First-principles data

DFT-PBEsol predicts that CGe in R$\bar{3}$m (-1.2% uniaxial strain parallel to [0001]) has a volume of 12.1 Å³/atom. PBE+U gives STeZn$_2$ in P$\bar{4}$m2 a volume of 24.3 Å³/atom. When Al2Ti (Cmmm) is measured, the volume is 16.09 Å³/atom (diffraction). DFT-PBEsol gives Al$_2$Ti in Cmcm a volume of 15.8 Å³/atom. PET-MAD-S 1.6 (machine-learned potential) predicts that CN$_2$Nb$_2$Ti in I4/mmm has a volume of 10.7 Å³/atom.